Al substituting for B (next to 3 N) in B5N4As (Imm2) (1 in 25) was studied in r2SCAN (remark: doubtful: the cell isn't fully relaxed), where its DOS within ~0.4 eV of EF equals 0.013 states/eV per atom.
A neutral interstitial F atom (F_{i}) in infinite-layer CaCuO2 (32-atom supercell, referenced to the pure elements) was studied in LDA (remark: doubtful: it includes the strain energy of another functional's geometry), where its formation energy equals -2.1 eV.
A nanosheet of monoclinic TiSnS3Se (Pm) (number of layers: 1) was studied in rVV10, where its enthalpy of formation equals -0.8 eV atom⁻¹.
Within HSE12, Pt substituting for Ni in Mg5Ni (P-62m) (1 in 6) is found to have a DOS within ~0.4 eV of EF of 0.302 states/eV per atom.
trigonal Rb2NaRhBr6 (P-3m1) was studied in PET-MAD-S 1.6 (machine-learned potential), where its lowest optical phonon frequency at Γ (imaginary shown as negative) equals 18.05 cm-1.
A slab model of the (110) surface of TiMo2 (ca. 11 Å thick, outermost titanium exchanged for niobium) was studied in SOGGA (remark: doubtful), where its DOS within ~0.2 eV of EF equals 0.780 states/eV per atom.
Mg replacing In (Mg_{In}) (8-fold site) in tetragonal La9Ru4In5 (I4/mmm) (substitution level 1/10) was studied in HSE06, where its ΔE_sub equals 1.2 eV.
A nanosheet of monoclinic MnPt2Se6 (C2/m) (N = 2 layers) was studied in LDA, where its net magnetization equals 0.3 μ_B/atom.
Mn replacing Cu (Mn_{Cu}) in C16 Al2Cu (doped with 25% manganese) was studied in r2SCAN, where its lattice constant a equals 6.016 Å, its c-axis lattice parameter equals 4.840 Å, its average nearest-neighbor distance at the 10-coordinate dopant site equals 2.538 Å and its atomic volume change ΔΩ/Ω0 equals 1.365 %.
A nanosheet of hexagonal NiCl2 (P63mc) (N = 2 layers) was studied in HSE06, where its maximum atom-resolved spin moment equals 1.604 μ_B.
rocksalt NaBr (Fm-3m) was studied in LDA, where its average volume per atom equals 25 Å^3/atom. Experimentally, NaBr (Fm-3m) has a volume of 26.64 Å³/atom (diffraction).
The (010) facet of monoclinic La6PAs5 (C2/m) (6.5 Å thick) was studied in PBEsol, where its surface formation energy equals 1.3 J/m^2.
Within HISS+SOC, the (100) facet of tetragonal BaCdBiF (P4/nmm) (9.3 Å thick) is found to have a calculated Eg (direct) of 0.797 eV.
tetragonal CaIn2Ga2 (I4/mmm) was studied in HSE12, where its DOS within ~0.4 eV of EF equals 0.221 states/eV per atom.
A neutral Ga-site vacancy (V_{Ga}) (site 2 of 3) in monoclinic In2Ga3AlSb6 (Pm) (supercell of 24 atoms) was studied in PBEsol, where its calculated energy separation between the highest filled and lowest empty states equals 0.000 eV.
The (111) facet of cubic Rb2MnI6 (Fm-3m) (19.2 Å thick) was studied in r2SCAN+rVV10, where its surface formation energy equals 0.2 J/m^2.
Within PBEsol, tetragonal In2CS (P-4m2) is found to have a polycrystalline shear modulus in the Voigt-Reuss-Hill approximation of 37.07 GPa, a VRH-averaged elastic modulus E of 97.23 GPa, a C11 of 157.8 GPa, a C12 of 31.67 GPa, a C13 of 67.11 GPa and a C33 of 126.0 GPa.
Within HSE06, tetragonal MgAgSn (I4/mmm) is found to have a calculated band gap Eg of 0.0 eV.
Within r2SCAN, Li replacing Sn (Li_{Sn}) in tetragonal Sn2TiO4 (P42/mbc) (substitution level 1/8) is found to have a c-axis lattice parameter of 5.951 Å, an average nearest-neighbor distance at the 3-coordinate dopant site of 1.879 Å and an atomic volume change ΔΩ/Ω0 of -3.502 %.
Within rVV10, a nanosheet of monoclinic TlCl2Br (Cm) (N = 2 layers) (remark: doubtful) is found to have a CBM depth below vacuum of 5.8 eV.
Within r2SCAN, the (100) facet of tetragonal SrCa2Zn2 (I4/mmm) (4.9 Å thick) is found to have a mean distance to the closest neighbouring atom of 2.814 Å, a geometric slab thickness excluding atomic radii of 3.741 Å and a minimum nearest-neighbour distance of 2.395 Å.
The (10-10) surface of Mn2Ge (P-62m) (16.7 Å film) was studied in PBEsol, where its net magnetization equals 1.9 μ_B/atom.
Within PET-OMAD-S (machine-learned potential), the (101) facet of tetragonal WAl (P4/nmm) (11.3 Å thick) is found to have a surface formation energy of 2.8 J/m^2.
Within MVS, P substituting for O (6-fold site) in Sr6ZrO8 (Fm-3m) (12.5% P) is found to have a total spin moment per cell of 0.997 μ_B and a maximum atom-resolved spin moment of 0.324 μ_B.